Calculated properties

* Pb4GeSn3 (space group Cmm2): HSE (remark: without LO-TO splitting) highest-frequency Γ mode without LO–TO splitting 193 cm^-1
* zinc blende BP, sheared by +3% between the [001] and [110] axes: GGA-PBEsol (remark: without LO-TO splitting) highest-frequency Γ mode without LO–TO splitting 825 cm^-1 [measured: unstrained BP (zinc blende, F-43m): highest zone-centre phonon 794 cm⁻¹ (300 K, Raman scattering)]
* SrZn2In (space group F-43m): HSE (remark: without LO-TO splitting) highest-frequency Γ mode without LO–TO splitting 160 cm^-1
* Cd2Hg3Te5 (space group R3m), -1% biaxial strain in the (0001) plane: SevenNet-l3i5 (machine-learned potential) (remark: without LO-TO splitting) highest-frequency Γ mode without LO–TO splitting 139 cm^-1
* hexagonal MgSrNI (space group P6_3mc, No. 186): GGA-PBEsol (remark: without LO-TO splitting) highest-frequency Γ mode without LO–TO splitting 464 cm^-1
* 15R-ZnS (space group R3m, No. 160), uniaxial [1-100] strain of -4.5%, laterally clamped: r²SCAN (remark: without LO-TO splitting) highest-frequency Γ mode without LO–TO splitting 359 cm^-1 [measured: unstrained ZnS (F-43m): highest zone-centre phonon 276.9 cm⁻¹ (inelastic neutron scattering at room temperature)]
* cubic Bi3CdN (space group Pm-3m, No. 221): GGA-PBEsol (remark: without LO-TO splitting) highest-frequency Γ mode without LO–TO splitting 76 cm^-1
* Ga5N3As2 (space group R3m), +2% biaxial strain in the (10-10) plane, other dimensions held: GGA-PBEsol (remark: without LO-TO splitting) highest-frequency Γ mode without LO–TO splitting 600 cm^-1
* monoclinic P4Se4Br3Cl (space group Cm, No. 8): r2SCAN+D3(BJ) (remark: without LO-TO splitting) highest-frequency Γ mode without LO–TO splitting 452 cm^-1
* rhombohedral CrRbF6 (space group R-3, No. 148): PET-OMat-S (machine-learned potential) (remark: without LO-TO splitting) highest-frequency Γ mode without LO–TO splitting 641 cm^-1
* BaSrCuAs2 (space group Cmc21): r²SCAN (remark: doubtful: it relaxed to a cell whose proportions differ from the given one's by over 8%; without LO-TO splitting) highest-frequency Γ mode without LO–TO splitting 218 cm^-1
* rhombohedral Ga2AuLa (space group R-3m, No. 166): PET-OMAD-S (machine-learned potential) (remark: without LO-TO splitting) highest-frequency Γ mode without LO–TO splitting 177 cm^-1